First-principles data

LaNbN$_2$Cl$_2$ (R3m), atomically thin sheet, 1 ML by optB88-vdW (remark: doubtful) → ionization energy 7.29 eV
MoSeS (P$\bar{3}$m1), point defect v$_{Mo}^{0}$ (next to 6 Se), 36-atom host supercell by rev-vdW-DF2 (remark: doubtful) → cell spin magnetic moment 0.138 μB, max. atomic spin moment m$_s$ 0.015 μB
NiAs-type MnSb by PBE → net spin moment 1.59 μB/atom [experimental value: saturation moment per atom 1.76 μB (0 K)]
Li$_9$Bi$_2$Sb (Immm) by PBEsol (remark: doubtful) → static dielectric constant κ 23.8
Si (100) (C2/m), hydrogen-terminated film, 10.4 Å thick by PBE → z$_{max}$ − z$_{min}$ of the non-H nuclei in the slab 8.043 Å, minimum interatomic distance excluding H atoms 2.312 Å
NiAs-type ZrTe (11$\bar{2}$0), 7.4 Å slab by LDA → density of states within about 0.4 eV of the Fermi energy 0.669 states/eV per atom
Ga$_2$Al$_2$SbAs$_3$ (R3m) by HSE06@PBE → calculated E$_g$ 1.03 eV
W$_2$MoGeSi$_5$ (010) (Cm), 9.1 Å slab by PBEsol → mean NN distance 2.531 Å, film thickness (nucleus to nucleus) 7.329 Å, smallest interatomic separation 2.480 Å
Mg4ZrN4 (P-43m) by PBE → unit-cell parameter a 4.941 Å
alpha-Ti (0001) (P6$_3$/mmc), 20.9 Å slab by MACE-MPA-0 (machine-learned potential) → γ$_{surf}$ 1.87 J m⁻² [experimental value: Ti (P63/mmc): mean surface energy 1.7 J/m²]
TaNiAl2 (I-4m2) by PET-OMat-S (machine-learned potential) → lowest zone-center optical phonon frequency (negative if imaginary) 131.4 cm-1
SnSiGe$_2$ (P$\bar{4}$m2), point defect C$_{Ge}$, 1 of 16 replaced by PBE0 (remark: doubtful: the run may have ended in a false, metastable or unconverged electronic or spin state) → calculated HOMO-LUMO energy gap ΔE$_{HL}$ 0.000 eV
FeCoNi (11$\bar{2}$0) (P3m1), 3.7 Å slab by LDA → net spin moment 1.74 μB/atom
Ga3Al2PSb3As (Cm) by PBEsol → formation energy -0.22 eV per atom
SnSi$_3$ (001) (Cmcm), hydrogen-terminated film, 4.0 Å thick by HSE06@PBE → calculated E$_g$^dir 2.737 eV
InAlPAs (R3m), point defect As$_{i}^{0}$, 32 atoms per supercell, pure elements as reference by SevenNet-0+D3(BJ) (machine-learned potential) → formation energy E$_f$ 1.96 eV
VIr$_3$ (I4/mmm), point defect Va$_{Ir}^{0}$ (site 1 of 2), 32-atom host supercell by PBEsol → density of states within about 0.4 eV of the Fermi energy 0.862 states/eV per atom
Ta$_3$Nb$_3$C$_5$N (Pm) by r2SCAN → formation energy -0.44 eV per atom
KCrSbAsS7 (P1) by PBEsol → cell volume per atom 24.8 Å3/atom
Janus PtSSe (P3m1), sheet, 3 layers by optB88-vdW → cleaving energy 0.52 J m⁻²
Ge2SbAuTe5 (P3m1), (11-20) surface, 8.5 Å film by LDA → density of states within about 0.2 eV of the Fermi energy 0.374 states/eV per atom
WO$_3$ (R$\bar{3}$m) by PET-OMAD-S (machine-learned potential) → cell volume per atom 13.8 Å3/atom [experimental value: WO3 (P21/c): volume 13.24 Å³/atom (diffraction)]
cubic Ag$_2$O (111), 5.4 Å slab by PBE+D3(BJ) → electron affinity χ 4.58 eV
Sc$_2$InN$_3$, (001)-oriented slab, thickness ≈ 10 Å, indexed as {110} in the underlying cubic cell by HSE06 → calculated E$_g$^dir 1.610 eV
Fe$_2$Co$_5$, (100)-oriented slab, ~8 Å thick ({310} of the parent cubic lattice), outermost Fe replaced by Ru by RPBE → density of states within about 0.2 eV of the Fermi energy 1.261 states/eV per atom, spin polarisation of the electronic states near the Fermi level -55.14 %, max. atomic spin moment m$_s$ 2.659 μB
Mg$_2$CdHgTe$_4$ (Cm) by PET-OMat-S (machine-learned potential) → formation energy -0.59 eV per atom
In$_2$SeS (P$\bar{3}$m1) by rSCAN → effective mass of electrons 0.13 m₀
Cd$_2$TeSe (P$\bar{4}$m2), point defect v$_{Cd}^{0}$, 32-atom host supercell by r2SCAN → average nearest-neighbor outward relaxation at the defect site -0.206 Å, largest displacement magnitude among host-lattice atoms 0.325 Å
ZnCd$_2$Ga$_2$GeO$_8$ (Cm) by PBE+D3(BJ) (remark: doubtful: it includes the strain energy of another functional's geometry) → formation energy -1.48 eV per atom
HfO$_2$ (010) (P2$_1$2$_1$2), 5.1 Å slab by HSEsol → ionization energy 5.98 eV
orthorhombic FeB$_4$ (010), 10.5 Å slab by PBE (remark: doubtful) → density of states within about 0.2 eV of the Fermi energy 0.255 states/eV per atom
TiCoGe$_2$Si$_2$ (R3m), point defect Co$_{Ti}^{0}$, 24-atom host supercell by PBE → density of states within about 0.4 eV of the Fermi energy 0.476 states/eV per atom